compound; symmetry; theory; result; measured
TlThF5; P2_1/c; r2SCAN meta-GGA; computed band gap 5.2 eV; -
Ho5Ir2O12; C2/m; r2SCAN meta-GGA; "sizes of spin moments without 4f moments (with spin-orbit coupling, Ir) 0.49 μB; net spin moment without 4f moments (with spin-orbit coupling) 2.23 μB per formula unit"; -
Rb6Pd3Br4Cl8; Amm2; r2SCAN+rVV10; "electrons per atom (filled shells, Cl 3p) 5.6; band centre from the valence band top (filled shells, Cl 3p) -2.38 eV"; -
zinc-blende CuCl; -; r2SCAN meta-GGA; volume 19 Å³ per atom; volume = 19.90 Å³/atom (diffraction)